Simulation summary

Ba₂RuNbO₆ in P4/mmm; PBEsol; ρ_calc 7.178 g/cm3; mean nearest-neighbour (NN) spacing 2.148 Å; cell parameter a 4.042 Å; lattice constant c 7.994 Å; mean distance between the ruthenium site and the 6 closest atoms 2.027 Å
InCu₇O₄ in C2/m; PBE; ρ_calc 5.809 g/cm3; mean nearest-neighbour (NN) spacing 1.917 Å; lattice constant c 9.224 Å
PtSSe in P3m1, P3m1 order with 20% unlike pairs; PBE+D3(BJ); ρ_calc 9.174 g/cm3; mean nearest-neighbour (NN) spacing 2.458 Å; cell parameter a 3.672 Å; lattice constant c 23.72 Å
LiCr3O8 in Pnnm, spins alternating (001) planes; r²SCAN; ρ_calc 3.476 g/cm3; mean nearest-neighbour (NN) spacing 1.690 Å
ScLuO₃ in R3c; r²SCAN; ρ_calc 7.039 g/cm3; mean nearest-neighbour (NN) spacing 2.094 Å
MgCuO₂ in Pmn2₁; PBEsol; ρ_calc 4.320 g/cm3; mean nearest-neighbour (NN) spacing 1.942 Å; cell parameter a 3.302 Å; b 5.369 Å; lattice constant c 5.196 Å; mean distance between the copper site and the 4 closest atoms 1.948 Å
LaSi₂ in P4₁32; PBEsol; ρ_calc 5.012 g/cm3; mean nearest-neighbour (NN) spacing 2.612 Å; cell parameter a 6.371 Å; mean distance between the lanthanum site and the 8 closest atoms 3.192 Å [expt.: LaSi2 (tetragonal, ThSi2 type, I41/amd): density = 5 g/cm³]
HfSTe in R3m; r²SCAN; ρ_calc 6.792 g/cm3; mean nearest-neighbour (NN) spacing 2.676 Å; cell parameter a 3.723 Å; lattice constant c 20.66 Å; mean distance between the hafnium site and the 3 closest atoms 2.557 Å
VWO₅ in I4mm; PBEsol; ρ_calc 4.553 g/cm3; mean nearest-neighbour (NN) spacing 1.811 Å; cell parameter a 5.075 Å; lattice constant c 8.917 Å; mean distance between the vanadium site and the 5 closest atoms 1.816 Å
CsCl-type RuSi in Pm3̄m, +1% biaxial strain in the (001) plane; PBEsol; ρ_calc 8.537 g/cm3; mean nearest-neighbour (NN) spacing 2.537 Å; d_min(Si–first shell) 2.537 Å; maximum first-shell bond length around silicon 2.537 Å; relative change in the (001) interplanar spacing -0.550 % [expt.: unstrained RuSi (β, B2, Pm-3m): density = 8.5 g/cm³]
rock-salt ZrN in Fm-3m, +2.4% biaxial strain in the (001) plane; PBEsol; ρ_calc 7.128 g/cm3; mean nearest-neighbour (NN) spacing 2.257 Å; d_min(Zr–first shell) 2.257 Å; maximum first-shell bond length around zirconium 2.331 Å; relative change in the (001) interplanar spacing -0.859 % [expt.: unstrained ZrN (NaCl type, Fm-3m): density = 7.349 g/cm³ (X-ray density)]
MoP in P6₃/mmc, started as NiAs type; PBEsol; ρ_calc 7.439 g/cm3; mean nearest-neighbour (NN) spacing 2.443 Å; cell parameter a 3.195 Å; lattice constant c 6.408 Å; minimum pair distance r_min around Mo sites 2.443 Å [expt.: MoP (P-6m2): density = 7.34 g/cm³]
MgCd2HgS4 in Amm2; PBE; ρ_calc 4.702 g/cm3; mean nearest-neighbour (NN) spacing 2.524 Å; cell parameter a 4.172 Å; b 8.315 Å; lattice constant c 11.77 Å; mean distance between the sulfur site and the 4 closest atoms 2.551 Å
B2 ScAl in Pm-3m; PBEsol; ρ_calc 3.196 g/cm3; mean nearest-neighbour (NN) spacing 2.896 Å; cell parameter a 3.344 Å; mean distance between the aluminum site and the 8 closest atoms 2.896 Å [expt.: a = 3.45 Å (CsCl type, 298 K)]
Zr₃N₄ in I4̄3d; PBEsol; ρ_calc 5.027 g/cm3; mean nearest-neighbour (NN) spacing 2.063 Å; cell parameter a 7.581 Å; mean distance between the zirconium site and the 4 closest atoms 2.063 Å [expt.: Zr3N4 (phase not stated): density = 5.9 g/cm³]
Ca₂ZrSnO₆ in Pmm2; PBE; ρ_calc 4.536 g/cm3; mean nearest-neighbour (NN) spacing 2.107 Å; cell parameter a 4.071 Å; b 8.135 Å; lattice constant c 4.268 Å; mean distance between the zirconium site and the 5 closest atoms 2.054 Å
cubic perovskite CsCdF₃; r²SCAN; ρ_calc 5.597 g/cm3; mean nearest-neighbour (NN) spacing 2.424 Å; cell parameter a 4.476 Å; mean distance between the cadmium site and the 6 closest atoms 2.238 Å [expt.: density = 5.639 g/cm³ (perovskite (cubic), 298 K, X-ray), a = 4.465 Å (295 K, X-ray diffraction)]
Mg₂Mn₃AlS₈ in R3̄m; PBEsol; ρ_calc 3.371 g/cm3; mean nearest-neighbour (NN) spacing 2.346 Å; cell parameter a 6.964 Å; lattice constant c 17.48 Å; mean distance between the sulfur site and the 4 closest atoms 2.362 Å
Ca4ZnBi in P4mm; r²SCAN; ρ_calc 3.704 g/cm3; mean nearest-neighbour (NN) spacing 3.198 Å; cell parameter a 4.778 Å; lattice constant c 8.538 Å; mean distance between the zinc site and the 9 closest atoms 3.330 Å
Mn₅Ga₃Al₂ in C2/m, spins alternating (010) planes; PBE; ρ_calc 6.532 g/cm3; mean nearest-neighbour (NN) spacing 2.662 Å
MoWS₂Se₂ in P3m1; PBE+D3(BJ); ρ_calc 7.495 g/cm3; mean nearest-neighbour (NN) spacing 2.458 Å; cell parameter a 3.213 Å; lattice constant c 24.88 Å; mean distance between the tungsten site and the 6 closest atoms 2.446 Å
Se3MoO12 in P4; PBEsol; ρ_calc 4.044 g/cm3; mean nearest-neighbour (NN) spacing 1.708 Å; cell parameter a 4.859 Å; lattice constant c 9.128 Å; mean distance between the selenium site and the 5 closest atoms 1.777 Å
Pb4TeSeS2 in Fmm2; PBEsol; ρ_calc 7.463 g/cm3; mean nearest-neighbour (NN) spacing 2.934 Å; cell parameter a 7.391 Å; b 9.430 Å; lattice constant c 14.04 Å; average distance from the Pb site to the atoms in its nearest-neighbour shell 3.243 Å
ZnCTe₂ in R3m; rev-vdW-DF2; ρ_calc 6.259 g/cm3; mean nearest-neighbour (NN) spacing 2.245 Å; cell parameter a 3.729 Å; lattice constant c 21.98 Å; average distance from the Zn site to the atoms in its nearest-neighbour shell 2.001 Å